Calculated properties

* TiO2 (space group I41/amd), on the lattice of HfO2: GW (G₀W₀@PBE) theoretical minimum direct band gap 3.132 eV; vs expt.: unstrained TiO2 (anatase, I41/amd): smallest direct gap 3.98 eV (experiment quoted from earlier work)